We ran DFT-PBEsol on cubic N8TaTi7 [No. 225] and found that its average volume per atom is 9 Å³/atom.

When rhombohedral Al3ZnZr2 [No. 166] is calculated with DFT-r2SCAN, the average volume per atom is 17 Å³/atom.

We ran r2SCAN+rVV10 on La3Si2O [Cmmm] and found that its average volume per atom is 23 Å³/atom.

When hexagonal InS2Ta [No. 187] is calculated with DFT-PBEsol, the average volume per atom is 20 Å³/atom.

When bcc Fe is calculated with DFT-r2SCAN, the average volume per atom is 12 Å³/atom. In experiments on it, the volume is 11.84 Å³/atom (diffraction).

We ran r2SCAN+U on orthorhombic O4VW [No. 60] and found that its average volume per atom is 11 Å³/atom.

We ran r2SCAN+rVV10 on tetragonal Al2SnTe [No. 115] and found that its average volume per atom is 30 Å³/atom.

We ran DFT-r2SCAN on tetragonal FeGeRe2 [No. 119] and found that its average volume per atom is 14 Å³/atom.